DFT results

In1 Rh2 Ta2, (001) film, about 8 Å thick (on the ordered crystal's own axes), with Mo for the outermost Ta | DFT-LDA | theoretical band gap: 0.0 eV
As2 Ba1 Cu2 O2 Sr3 (space group Pm) | DFT (r2SCAN) | theoretical band gap: 0.8 eV
anticotunnite Li2O | HSE12s | theoretical band gap: 7.9 eV; vs expt.: Li2O (Fm-3m): band gap 8.0 eV
As1 Ce1 O1 Ru1 (space group P4/nmm), (101) face, 10.8 Å film | DFT (r2SCAN) | theoretical band gap: 0.0 eV